Computed values

formula & symmetry & case & method & remark & result & expt. \\
\hline
In$_3$GaN$_2$As$_2$ & Pm & - & SevenNet-l3i5 (machine-learned potential) & - & bulk elastic modulus 65 GPa & - \\
ordered TiSi$_{0.5}$Ge$_{0.5}$ & C2/m & - & PBE & - & enthalpy of formation -0.49 eV/atom & - \\
AlN (aluminum nitride) & - & (11-20) face, 9.4 Å film & PBE & - & CBM depth below vacuum 2.70 eV & AlN (wurtzite, P63mc): electron affinity = 1.9 eV (298 K) \\
β-Si3N4 & P63/m & (0001) surface, 4.4 Å film & AM05 & - & CBM depth below vacuum 4.55 eV & Si3N4 (amorphous): electron affinity = 2.1 eV \\
Ti$_2$N$_2$ClBr & Pmm2 & - & r2SCAN+rVV10 & doubtful & effective mass of electrons 0.40 m0 & - \\
ordered W$_{0.5}$Mo$_{0.5}$Te$_2$ & - & Br$_{Te}$ defect (next to 2 Mo and 1 W) in a sheet, 6.25% Br & HSE06 & - & WF 3.50 eV & - \\
Sn$_2$GeS$_2$Se$_4$ & Cm & - & r2SCAN+D3(BJ) & - & calculated minimum direct band gap 0.714 eV & - \\
SnBiSbS$_4$ & - & two-dimensional (2D) nanosheet & LDA & doubtful & valence band maximum below the vacuum level 6.04 eV & - \\
SrZnPF (100) & P4/nmm & 4.0 Å film & PBE0@PBE & - & calculated minimum direct band gap 2.814 eV & - \\
CuBi2 & I4/mcm & - & PBEsol & - & cell volume per atom 23.3 Å^3/atom & - \\
SnSSe & P2/m & - & HSE06@PBE & - & calculated band gap 1.34 eV & SnSSe (alloy, P-3m1): band gap = 1.59 eV (nanostructure, diffuse reflectance) \\
Fe$_2$As (diiron arsenide) & P4/nmm & Mn$_{Fe}$ defect (12-fold site), 1 in 16 & MACE-MPA-0 (machine-learned potential) & - & ΔE$_{sub}$ -0.16 eV & - \\
IrCoAl$_2$ (110) & Fm-3m & 8.3 Å film & RPBE & - & density of states N(E) averaged over approximately E$_F$ ± 0.2 eV 0.608 states/eV per atom & - \\
MnFePdNi & Pmm2 & (110) surface, 6.4 Å film & PBEsol & - & density of states N(E) averaged over approximately E$_F$ ± 0.2 eV 0.880 states/eV per atom; spin polarisation in the vicinity of the Fermi level -63.17 %; largest atomic spin magnetic moment 3.672 μB & - \\
CaCdF$_4$ (101) & P4/mmm & 9.5 Å film & PBE0@PBE & - & calculated minimum direct band gap 7.113 eV & - \\
diamond-cubic Ge & Fd-3m & (110) surface, 8.0 Å film, hydrogen-capped & PBE & - & CBM depth below vacuum 3.63 eV & - \\